{"formula": "OsTaSb", "case": "(110)-cut slab, with a thickness of about 13 Å, orientation given in the ordered crystal's own axes", "xc": "HISS+SOC", "calculated lowest direct bandgap [eV]": 0.585}
{"formula": "V5S8", "sg": "C2/m", "case": "Nb_V center (site 3 of 3), 1/10 substitution", "xc": "DFT (PBEsol)", "lattice parameter a [Å]": 11.15, "unit-cell edge length b [Å]": 6.538, "unit-cell parameter c [Å]": 7.776, "average distance from the dopant site to its 6 nearest neighbors [Å]": 2.445, "volume change per atom [%]": 1.449}
{"formula": "orthorhombic MgGeN2", "sg": "Pna21", "case": "Ir substituting for Ge, 1 in 8", "xc": "HSE06 hybrid DFT", "remark": "doubtful", "calculated largest gap near EF [eV]": 1.496, "experiment": "MgGeN2 (Pna21): band gap = 4.28 eV (film, optical transmittance)"}
{"formula": "Hf5Mo5Ge6", "sg": "P321", "case": "Bi substituting for Ge (next to 2 Ge, 5 Hf and 4 Mo), 1 in 12", "xc": "vdW-DF", "remark": "doubtful: the average over energy may be far from the value at the Fermi level itself, and can even change the other way", "near-Fermi-level density of states (DOS, window half-width ≈ 0.4 eV) [states/eV per atom]": 0.680}
{"formula": "AlZr2N", "sg": "R-3m", "case": "(11-20)-oriented surface, 9.6 Å thick film", "xc": "r2SCAN meta-GGA", "mean nearest-neighbour distance [Å]": 2.372, "film thickness measured between the outermost atomic centers [Å]": 8.038, "shortest interatomic contact [Å]": 2.115}
{"formula": "HfVO4", "sg": "C2/m", "case": "(100) surface, 12.1 Å film", "xc": "HSE06 hybrid DFT", "maximum local spin moment [μ_B]": 0.791}
{"formula": "Ge3Sn2Pb3", "sg": "Fmm2", "xc": "r2SCAN meta-GGA", "mean Pb–neighbor distance (4 nearest neighbors) [Å]": 2.833}
{"formula": "NiIr4Mo5", "sg": "P4/mmm", "case": "(101)-oriented surface, 10.8 Å thick film", "xc": "DFT-LDA", "near-Fermi-level density of states (DOS, window half-width ≈ 0.2 eV) [states/eV per atom]": 0.870}